Hf3TiSe8 in R-3m, #166, pressure: 1.5 GPa
functional: rev-vdW-DF2
density of states within about 0.4 eV of the Fermi level: 0.201 states/eV per atom

FePd8Cu2 in C2/m, +1% biaxial strain in the (001) plane
functional: DFT (PBEsol)
density of states within about 0.4 eV of the Fermi level: 1.014 states/eV per atom
spin polarisation near the Fermi level: -17.39 %
largest spin moment on one atom: 3.360 μB
energy relative to the unstrained cell: 2.493 meV/atom
mean in-plane stress, positive in tension: 2.765 GPa

FeMn3Pd3 in P1
functional: TASK
density of states within about 0.4 eV of the Fermi level: 0.617 states/eV per atom
largest spin moment on one atom: 4.173 μB

ErPtSb in P42/mmc
functional: r2SCAN+SOC
density of states within about 0.4 eV of the Fermi level: 1.464 states/eV per atom
largest spin moment on one atom: 2.710 μB
largest orbital moment on one atom, in size: 1.087 μB

NpGa3 in P4/mmm, #123, [110] axis strained uniaxially by +1.5%
functional: PBEsol+SOC
remark: not the ground state
density of states within about 0.4 eV of the Fermi level: 1.526 states/eV per atom
largest spin moment on one atom: 3.038 μB
largest orbital moment on one atom, in size: 3.055 μB
expt.: unstrained NpGa3 (Pm-3m): ordered moment 1.5 μB (for Np, Mössbauer spectroscopy)

HfZr2Pd4As4 in Pm, #6, [001] axis strained uniaxially by +0.75%
functional: DFT (PBEsol)
remark: doubtful: the average over energy may be far from the value at the Fermi level itself, and can even change the other way
density of states within about 0.4 eV of the Fermi level: 0.252 states/eV per atom

SrMgNiPdSi2 in Cm, #8
functional: MS-PBEl
density of states within about 0.4 eV of the Fermi level: 0.419 states/eV per atom

In4Pd6SnPb in C2/m, #12
functional: HSE06 hybrid DFT
density of states within about 0.4 eV of the Fermi level: 0.244 states/eV per atom

CaCdCu4O6 in Pmm2, #25
functional: WC
density of states within about 0.4 eV of the Fermi level: 0.293 states/eV per atom

Co3PtSe4S4 in C2/m, #12, constrained to the Co3NiSe4S4 lattice
functional: r2SCAN+rVV10
density of states within about 0.4 eV of the Fermi level: 0.507 states/eV per atom

Sr3Ru2O7 in I4/mmm
functional: HSE06 hybrid DFT
density of states within about 0.4 eV of the Fermi level: 0.170 states/eV per atom
spin polarisation near the Fermi level: -96.64 %
largest spin moment on one atom: 1.255 μB

Fe7Pt2Pd5 in P4/mmm, #123
functional: TASK
density of states within about 0.4 eV of the Fermi level: 0.596 states/eV per atom
spin polarisation near the Fermi level: -61.39 %
largest spin moment on one atom: 3.331 μB

NbW3S7Te in P3m1, #156
functional: DFT-LDA
density of states within about 0.4 eV of the Fermi level: 0.219 states/eV per atom

Fe2Pd12ZnHg in I4/mmm, #139, moments aligned ferromagnetically
functional: SOGGA11
density of states within about 0.4 eV of the Fermi level: 0.899 states/eV per atom
spin polarisation near the Fermi level: -16.34 %
largest spin moment on one atom: 3.168 μB

MnCo2Al2Ga2 in Fmm2
functional: DFT (PBEsol)
density of states within about 0.4 eV of the Fermi level: 0.643 states/eV per atom
spin polarisation near the Fermi level: -27.41 %
largest spin moment on one atom: 1.716 μB
energy relative to the P4mm order: -2.320 meV/atom

HfPd9Ga2 in P4/mmm, #123
functional: r2SCAN meta-GGA
density of states within about 0.4 eV of the Fermi level: 0.571 states/eV per atom
shear modulus (Hill average): 58.40 GPa
Young's modulus (Hill average): 158.0 GPa
elastic constant C11: 226.2 GPa
elastic constant C12: 153.8 GPa
elastic constant C13: 158.7 GPa

SrNi3O4 in Pm-3n, #223, constrained to the CaNi3O4 lattice
functional: DFT (PBEsol)
density of states within about 0.4 eV of the Fermi level: 0.443 states/eV per atom
largest spin moment on one atom: 0.000 μB

Zr2MnIr2CuAl2 in Fmm2, #42, ε_biax = +2.25% in the (100) plane
functional: optB88-vdW
density of states within about 0.4 eV of the Fermi level: 0.519 states/eV per atom

Ru2PdNi3GeSi2 in Amm2, #38, ordered, space group Amm2, 67% unlike pairs
functional: DFT (PBEsol)
density of states within about 0.4 eV of the Fermi level: 0.593 states/eV per atom

CrPt in Pmma, -3% biaxial strain in the (001) plane, other dimensions held
functional: r2SCAN meta-GGA
density of states within about 0.4 eV of the Fermi level: 0.942 states/eV per atom
largest spin moment on one atom: 2.853 μB
energy relative to the unstrained cell: 33.99 meV/atom
mean in-plane stress, positive in tension: -13.60 GPa
expt.: unstrained CrPt (P4/mmm): ordered moment 2.24 μB (for Cr, neutron diffraction)

BaFe4InO7 in F-43m, #216
functional: DFT (PBEsol)
remark: not the ground state
density of states within about 0.4 eV of the Fermi level: 0.600 states/eV per atom
spin polarisation near the Fermi level: -96.18 %
largest spin moment on one atom: 3.299 μB

MgCdRh8Zn4Sn2 in I4/mmm, #139
functional: r2SCAN meta-GGA
density of states within about 0.4 eV of the Fermi level: 0.333 states/eV per atom
shear modulus (Hill average): 77.90 GPa
Young's modulus (Hill average): 203.8 GPa
elastic constant C11: 254.6 GPa
elastic constant C12: 143.8 GPa
elastic constant C13: 137.2 GPa

SrPt2Zn3 in Cmcm, #63
functional: DFT (PBEsol)
density of states within about 0.4 eV of the Fermi level: 0.391 states/eV per atom
energy relative to the P6/mmm structure: -2.34 meV/atom

Ti2CoNiGe2 in Pmc21, #26
functional: mBEEF
density of states within about 0.4 eV of the Fermi level: 0.666 states/eV per atom